Computed values

According to PET-MAD-S 1.6 (machine-learned potential), TaW₂SiGe [Pmc2₁] has a lowest optical phonon at the zone centre (negative if imaginary) of -35.38 cm⁻¹.
At the r²SCAN+rVV10 level, LiMgPdSn-type CrFeCoGe shows a volume of 11.3 Å³/atom.
According to r2SCAN, HfCo₅ [F4̄3m] has a bulk modulus of 183 GPa.
According to r2SCAN, Ti₃Ta₂NbGe₄ [Amm2] (-1% biaxial strain parallel to (001)) has a longest distance from Nb to its first shell of neighbours of 2.732 Å and a strain normal to the (001) plane of 0.722 %.
According to r2SCAN, Ba₂Mg₆GaSi₂ [Cm] has a volume of 26.4 Å³/atom.
At the HSE06+D3 level, Mg₂CdBr₆ [C2/m] shows a mean distance from the Br site to its 3 nearest neighbours of 2.712 Å.
At the SevenNet-l3i5+D3(BJ) (machine-learned potential) level, BaSbTe₂F [P2₁/c] shows a formation energy of -1.59 eV/atom.
According to PET-OMat-S (machine-learned potential), Ni₄V₂Ge₅ [Ibam] has a formation energy of -0.20 eV/atom.
At the LDA level, InScBi [P4/nmm] shows a formation energy of -0.40 eV/atom.
At the r2SCAN level, ZrCo₅ [Cmmm] (remark: doubtful) shows a lowest optical phonon at the zone centre (negative if imaginary) of 124.0 cm⁻¹.
According to PBEsol, Mg2La2Sb2P [I4/mmm] (remark: without LO-TO splitting) has a highest zone-center phonon frequency of 532 cm-1.
At the HSE06 level, Ba6Bi3Se2 [I4/mmm] shows a formation energy of -1.33 eV/atom.
According to LDA, ZrRhP [Pnma] has a computed band gap of 0.00 eV.
According to r²SCAN+rVV10, InN [P42/mnm] has a volume of 16.2 Å³/atom. In the lab, InN (P63mc) shows a volume of 15.39 Å³/atom (diffraction).
At the r²SCAN+rVV10 level, CrPSe₄ [C2/m] shows a volume of 21.4 Å³/atom.
According to WC, Sr₂CuO₂Cl₂ (SCOC) [I4/mmm] has a density of states within about 0.2 eV of the Fermi level of 0.125 states/eV per atom.
At the MS0 level, Ag₅F₄Br [I4/m] (remark: doubtful: it includes the strain energy of another functional's geometry) shows a formation energy of -0.78 eV/atom.
According to WC, SrAuP [P6₃/mmc] has a bulk modulus of 72 GPa.
According to r2SCAN, SiNi₃Ge₂ [P3m1] has a density of states within about 0.4 eV of the Fermi level of 0.417 states/eV per atom.
According to r2SCAN, Ti₄NiRh [P4/mmm] (-3% biaxial strain parallel to (001)) has a computed band gap of 0.00 eV.
According to SCAN, PtAgCuAl [Pmmm] (remark: doubtful: it includes the strain energy of another functional's geometry) has a formation energy of -0.46 eV/atom.
According to LDA+U, MnPt₃O₈ [R3̄m] has a net magnetic moment of 0.25 μB/atom.
At the PET-OMat-S (machine-learned potential) level, Cd₂HgS₂Te [I4̄m2] shows a formation energy of -0.39 eV/atom.
According to r²SCAN0, ilmenite-type zinc tin trioxide (uniaxial strain ∥ [0001]: -3%) has a computed band gap of 4.52 eV. Experiment gives unstrained ZnSnO3 (R-3) an optical gap of 3.7 eV (at an unstated temperature, by optical absorption).